Computed values

| Formula | Symmetry | Case | Method | Remark | Result | measured |
|---|---|---|---|---|---|---|
| iron (Fe) | I4/mmm | (001)-plane biaxial strain: +0.8% | GGA-PBE | - | DOS within ~0.4 eV of EF 1.336 states/eV per atom; maximum phonon frequency at Γ (simulation cell) 265.1 cm-1; largest local spin magnetic moment μ_spin 1.588 μB; strain energy 2.117 meV atom⁻¹; mean in-plane stress σ∥ (positive = tensile) 3.758 GPa | unstrained Fe (fcc, Fm-3m): ordered moment = 0.7 μB (for Fe, metastable fcc phase) |
| GeTiCSn | P3m1 | on the lattice of GeSiCSn | PBEsol+SOC | - | ⟨vF⟩ 1.921 10⁵ m/s | - |
| rock-salt scandium mononitride | Fm-3m | - | GGA-PBEsol | - | volume per atom 11 Å^3/atom | volume = 10.94 Å³/atom (diffraction) |
| Ti2Si3C5 | R3m | -1.5% biaxial strain in the (0001) plane | GGA-PBE | - | lattice strain perpendicular to the (0001) planes 0.705 % | - |
| Zn2SeTe | Cm | - | HSE | doubtful: it includes the strain energy of another functional's geometry | configurational energy (P3m1 ordering taken as zero) -5.185 meV atom⁻¹ | - |
| Cu12Sn3Sb | Pmm2 | +0.75% biaxial strain in the (001) plane | r²SCAN | - | largest Cu–ligand distance in the first coordination shell 3.001 Å; lattice strain perpendicular to the (001) planes -1.208 % | - |
| CdTiCl6 | - | 2D sheet, biaxial strain ε∥ = +0.8% | PET-OMat-S (machine-learned potential) | without LO-TO splitting | highest optical phonon frequency at Γ 346 cm-1 | - |
| nickel monoaluminide (NiAl) | C2/m | (010)-plane biaxial strain: -2% | GGA-PBEsol | - | DOS within ~0.2 eV of EF 0.496 states/eV per atom; strain energy 8.132 meV atom⁻¹; mean in-plane stress σ∥ (positive = tensile) -5.259 GPa | - |
| GeSi5 | I-4m2 | -1.5% biaxial strain in the (110) plane | r²SCANh | - | calculated direct band gap 1.063 eV | - |
| tetragonal double perovskite Sr2CdWO6 | I4/m | - | rSCAN | - | calculated energy gap 3.5 eV | - |
| CoFe2 | Fmmm | -3% biaxial strain in the (001) plane, other dimensions held | GGA-PBE | - | calculated energy gap 0.0 eV | - |
| ordered Hf0.25Zr0.75O2 | Amm2 | (001)-plane biaxial strain: -2% | HSE06@PBE | - | calculated energy gap 6.3 eV | - |
| Cr4ZrMo3N8 | Cm | - | PET-OMat-S (machine-learned potential) | - | Hill-averaged shear modulus GH 176.3 GPa; Young's modulus E in the Hill approximation 435.6 GPa; ν (Hill average) 0.235; isotropic aggregate VP 8.163 km s⁻¹; transverse acoustic velocity vT in polycrystalline form 4.804 km s⁻¹; elastic Debye temperature θD 748.5 K | - |
| YPbPO | P4/mmm | - | MACE-MPA-0 (machine-learned potential) | without LO-TO splitting | highest optical phonon frequency at Γ 272 cm-1 | - |
| Ag2Cl | P-3m1 | - | revPBE+D3(BJ) | - | bulk modulus B 69 GPa | - |
| BST50 (BaSrTi2O6) | Amm2 | - | rev-vdW-DF2 | - | calculated direct band gap 2.195 eV | BaSrTi2O6 (alloy, Pm-3m): smallest direct gap = 3.96 eV (film, optical transmittance) |
| NaCuSe | P4/nmm | +1% [110] uniaxial strain | CHGNet 0.3.0 (machine-learned potential) | without LO-TO splitting | highest optical phonon frequency at Γ 146 cm-1 | - |
| NiSn | Pnma | -1.5% [001] uniaxial strain | BLYP | - | DOS within ~0.2 eV of EF 0.285 states/eV per atom | - |
| HfCoNiSi2 | I-4m2 | (100)-plane biaxial strain: -1.5% | LDA | - | net spin moment 0.0 μB/atom | - |
| AlB5N6 | Amm2 | at a pressure of 2 GPa | rev-vdW-DF2 | - | lattice parameter a 6.138 Å; lattice parameter b 2.589 Å; c-axis lattice parameter 13.75 Å; ρ 2.509 g/cm³; mean nearest-neighbour distance 1.474 Å; minimum distance from B to its nearest neighbors 1.376 Å | - |
| Y3Sc2InN6 | P3m1 | - | GGA-PBEsol | - | mh* (harmonic average over directions) 0.422 m0 | - |
| Pt2NiCd | C2/m | (010)-plane biaxial strain: +1% | GGA-PBE | - | DOS within ~0.2 eV of EF 1.090 states/eV per atom; ⟨vF⟩ 3.032 10⁵ m/s; strain energy 2.764 meV atom⁻¹; mean in-plane stress σ∥ (positive = tensile) 2.843 GPa | - |
| Fe2PCl | - | 2D sheet, uniaxial Δa/a0 = -1%, with a the shortest lattice vector | GGA-PBE | - | net spin moment 1.3 μB/atom | - |
| HfTi6C7 | R-3m | at a pressure of 12 GPa | GGA-PBE | - | lattice parameter a 3.057 Å; c-axis lattice parameter 52.25 Å; ρ 6.475 g/cm³; mean nearest-neighbour distance 2.154 Å; minimum distance from Ti to its nearest neighbors 2.147 Å; largest Ti–ligand distance in the first coordination shell 2.148 Å | - |
| Ti2Ga | P63/mmc | at a pressure of 2.5 GPa | GGA-PBE | - | calculated energy gap 0.0 eV | - |
| PdPt3Ge4 | Pm | (010)-plane biaxial strain: +1.5% | GGA-PBE | - | lattice parameter a 5.909 Å; lattice parameter b 3.644 Å; c-axis lattice parameter 6.306 Å; ρ 12.01 g/cm³; mean nearest-neighbour distance 2.524 Å; minimum distance from Ge to its nearest neighbors 2.516 Å | - |
| luzonite Ga0.75Al0.25As | - | at a pressure of 4 GPa | HSE | - | calculated direct band gap 2.041 eV | Ga0.75Al0.25As (alloy, F-43m): band gap = 1.81 eV (film, 300 K, direct, reflectivity) |
| NaCaAsO4 | Pnma | +4.5% (001) biaxial strain, out-of-plane dimension fixed | PET-OMat-S (machine-learned potential) | - | softest optical mode frequency at q = 0 (negative if unstable) 74.07 cm-1 | - |
| AlAsO4 | P-421m | - | HSE | - | calculated energy gap 3.6 eV | - |
| tungsten disulphide (WS2) | - | 2D sheet, uniaxially strained in-plane by +2%, normal to a shortest lattice vector, remaining dimensions unchanged | HSE06@PBE | - | calculated direct band gap 2.327 eV | - |
| IrCoGeSi | P21 | +1% [001] uniaxial strain | PET-OMat-S (machine-learned potential) | - | volume per atom 13 Å^3/atom | - |
| Ge3Hf3N8 | C2 | - | PET-OMat-S (machine-learned potential) | - | bulk modulus B 121 GPa | - |